Computed values

## Hg7Se2Te5 (No. 8), bismuth substitutional on tellurium (BiTe) (site 2 of 5), with 6.67% bismuth
LDA results
computed energy gap between occupied and unoccupied states: 0.000 eV

## Cu3Au-type Pt3Sn, scandium substitutional on tin (ScSn), 1/8 substitution
PET-OMat-S (machine-learned potential) results
substitution energy: -2.76 eV

## TiAl3-type Pd3In, thallium substitutional on indium (TlIn), 1/8 substitution
r2SCAN results
lattice constant a: 4.128 Å
c: 7.538 Å
average nearest-neighbor distance at the 12-coordinate dopant site: 2.856 Å
relative change in volume per atom: 0.419 %

## Hg2ZnSeTe2 (No. 156), neutral mercury vacancy defect (VHg) (next to 1 Se and 3 Te), 24-atom supercell, referenced to the pure elements
PBEsol results
remark: doubtful
defect formation enthalpy ΔHf: 1.06 eV

## Cs2MgPb (No. 63)
vdW-DF-cx results
computed energy gap between occupied and unoccupied states: 0.070 eV

## TaSnSe2 (11-20) surface (No. 194), film thickness 8.5 Å
PET-OMat-S (machine-learned potential) results
surface energy: 0.69 J/m²

## La2YSb2 (No. 127), neutral carbon in an interstitial position (C_i), 30-atom supercell, referenced to the pure elements
PET-MAD-S 1.6 (machine-learned potential) results
defect formation enthalpy ΔHf: -0.54 eV

## CoNiZnGe (110) surface (No. 216), film thickness 4.0 Å
HSE12s results
vacuum work function: 4.60 eV

## Y3Ir2Pd (No. 65), neutral iridium vacancy defect (VIr), cell size N_atoms = 24
v2-sregTM results
average DOS within approximately ±0.4 eV of the Fermi level: 0.503 states/eV per atom

## Cd3Hg2S2Te3 (010) surface (No. 8), film thickness 6.6 Å
HSE06 results
computed E_gap: 2.03 eV

## wolframite-type MgMoO4 (P2/c)
M05 results
computed width of the largest electronic gap close to EF: 5.072 eV
computed energy gap between occupied and unoccupied states: 5.072 eV
observed: MgMoO4 (C2/m): band gap 4.97 eV (single crystal, optical absorption edge)

## W4Te3Se9 (No. 1)
PET-OMAD-S (machine-learned potential) results
remark: doubtful: it includes the strain energy of another functional's geometry
energy of mixing ΔE_mix (reference states: WTe3 and WSe3, both in space group Cmcm): -1.249 meV atom⁻¹

## GeSi7 (No. 160), antimony substitutional on silicon (SbSi) (site 12 of 14), 1/42 substitution
LDA results
remark: doubtful: it includes the strain energy of another functional's geometry
substitution energy: 1.02 eV

## Ti2Mo2Ru (No. 139)
PBEsol results
average volume per atom: 14.8 Å3/atom

## TiNb4Ge3 (I4/mcm), (101) surface, 11.2 Å film
r2SCAN results
vacuum work function: 4.09 eV

## V6Pd3Ni2Ag (C2/m)
MACE-MPA-0 (machine-learned potential) results
enthalpy of formation: -0.05 eV atom⁻¹

## Hf4C2SiGe (P-6m2), (11-20) surface, 8.1 Å film
HSE03 results
computed E_gap: 0.00 eV

## Sc2Pd2Ag (P4/mbm), neutral Sc-on-Ag antisite, 30-atom cell, from the pure elements
r2SCAN+SOC results
remark: doubtful: it includes the strain energy of another functional's geometry
defect formation enthalpy ΔHf: -0.42 eV

## perovskite YVO3 (No. 62), bromine substitutional on oxygen (Br_O) (4-fold site), 1/24 substitution
r2SCANh results
remark: doubtful
computed width of the largest electronic gap close to EF: 0.621 eV
observed: undoped YVO3 (orthorhombic perovskite, G-type spin and C-type orbital order, Pnma): band gap 1.5 eV (single crystal, 10 K, reflectivity with Kramers-Kronig analysis)

## Ba2Pt4Cu5Au (No. 65)
r2SCAN results
average DOS within approximately ±0.4 eV of the Fermi level: 0.375 states/eV per atom
isotropic shear modulus μ (Hill approximation): 41.91 GPa
Young's modulus (Voigt–Reuss–Hill average): 111.8 GPa
energy of mixing ΔE_mix (reference states: BaPt2Au3 and BaPt2Cu3, both in space group P6/mmm): -11.28 meV atom⁻¹
Poisson's ratio from the Hill-averaged bulk and shear moduli: 0.334
polycrystalline P-wave velocity: 3.773 km s⁻¹

## La2Rh2In3 (100) surface (No. 12), film thickness 9.4 Å
r2SCAN results
vacuum work function: 3.24 eV

## Yb3Pd4 (R-3), neutral He interstitial, 28-atom cell
BEEF-vdW results
average DOS within approximately ±0.4 eV of the Fermi level: 0.344 states/eV per atom

## Ca2SnTe3 (No. 71)
r2SCAN results
bulk modulus K: 41 GPa

## BaHBr2 (No. 6)
PBEsol results
effective mass of electrons: 0.84 m0